| compound | space group | case | functional | remark | result | experiment |
|---|---|---|---|---|---|---|
| (100)-oriented In1 Pt2 Sr2 surface | C2/c | 9.9 Å thin film | r²SCAN | - | surface energy 0.85 J/m^2 | - |
| (110)-oriented Ba2 Bi2 Mg1 surface | Cmc2₁ | 4.8 Å thin film | HSE | - | avg. NN distance r_NN 3.082 Å; slab thickness between the outermost nuclei 4.247 Å; shortest interatomic contact 2.845 Å | - |
| CaScCu2Ge2 | P-3m1 | (11-20) surface, 8.4 Å film | r²SCAN+SOC | - | workfunction 3.93 eV | - |
| V3Al | Pm-3n | - | HSE | - | N(E) within ~0.4 eV of E_F 1.147 states/eV per atom | - |
| (101)-oriented Ba1 Fe2 Si2 surface | I4/mmm | 3.8 Å thin film | GGA-PBEsol | - | N(E) within ~0.2 eV of E_F 1.139 states/eV per atom; maximum site-projected spin moment 1.707 μ_B | - |
| (100)-oriented Mo1 Ni1 Si1 surface | Pnma | 8.9 Å thin film | SOGGA | - | N(E) within ~0.2 eV of E_F 0.609 states/eV per atom | - |
| In2Ga7BN10 | P1 | - | r²SCAN | - | calculated band-gap energy 1.56 eV | - |
| Hf3S4Se2 | P31m | sheet, 1 layer | r²SCAN+D3(BJ)+SOC | doubtful: it includes the strain energy of another functional's geometry | E_f -1.70 eV atom⁻¹ | - |
| (110)-oriented Cr2 Mg2 O7 surface | C2/m | 9.9 Å thin film | PET-OMat-S (machine-learned potential) | - | surface energy 0.31 J/m^2 | - |
| (001)-oriented Cu1 Ta1 surface | P4/nmm | 15.1 Å thin film | r²SCAN+SOC | - | workfunction 5.10 eV | - |
| Hf1 Mg4 O8 Sn1 | F4̄3m | antimony-on-tin substitution, 1 in every 4 substituted | HISS | - | calculated largest energy gap near the Fermi level 3.574 eV; calculated gap between the highest occupied and lowest unoccupied levels 1.307 eV; net spin magnetisation per cell 1 μ_B; maximum site-projected spin moment 0.147 μ_B | - |
| (112̄0)-oriented Au1 Ni1 Sb1 Sn1 surface | P3m1 | 10.3 Å thin film | optB86b-vdW | - | calculated band-gap energy 0.00 eV | - |
| wurtz-stannite MgCu₂SiS₄ | - | titanium-on-copper substitution, 1 in every 8 substituted | optB88-vdW | doubtful: it includes the strain energy of another functional's geometry | energy of substitution 0.85 eV | - |
| VMo2 | I4/mmm | (001) surface, 18.4 Å film | r²SCAN | - | avg. NN distance r_NN 2.637 Å; slab thickness between the outermost nuclei 16.65 Å; shortest interatomic contact 2.570 Å | - |
| (100)-oriented Hf4 Rh3 Zn1 surface | I4/mmm | 9.2 Å thin film | r²SCAN | - | N(E) within ~0.2 eV of E_F 0.581 states/eV per atom | - |
| ThAu2In | Fm-3m | (110) surface, 7.5 Å film | r²SCAN+SOC | doubtful: it includes the strain energy of another functional's geometry | surface energy 1.11 J/m^2 | - |
| Mg3Cd2HgTe6 | Cm | neutral Te vacancy (site 6 of 6), 36-atom cell | M06-2X | - | calculated largest energy gap near the Fermi level 4.175 eV; calculated gap between the highest occupied and lowest unoccupied levels 4.175 eV | - |
| defect chalcopyrite manganese selenogallate | - | - | DFT-LDA | - | maximum site-projected spin moment 4.644 μ_B | ordered moment = 4.8 μB (for Mn, neutron powder diffraction at 4.2 and 3 K) |
| Te2 V3 | I4/mmm | neutral vanadium vacancy defect (9-fold site), 25-atom supercell | r²SCAN+D3(BJ) | - | average nearest-neighbor outward relaxation at the defect site -0.026 Å; largest host-atom relaxation distance 0.064 Å | - |
| Mg2Cd3S3Se2 | R3m | (11-20) surface, 8.3 Å film | GGA-PBEsol | - | ionisation energy 5.92 eV | - |
| Sn4ZrGeS12 | C2/m | - | vdW-DF | - | N(E) within ~0.4 eV of E_F 0.209 states/eV per atom | - |
| As1 La2 Te1 | P4/mmm | - | r²SCAN+SOC | - | cell volume per atom 31.9 Å3/atom | - |
| Mg4 S5 Se3 Zn4 | P3m1 | neutral selenium vacancy defect (site 3 of 3), 48-atom simulation cell, with respect to the elemental phases | GGA-PBEsol | - | formation enthalpy 3.38 eV | - |
| Ba1 O6 Pb1 Zr2 | Cm | neutral copper interstitial, 30-atom supercell | r²SCAN+rVV10 | - | calculated largest energy gap near the Fermi level 1.717 eV; calculated gap between the highest occupied and lowest unoccupied levels 0.000 eV | - |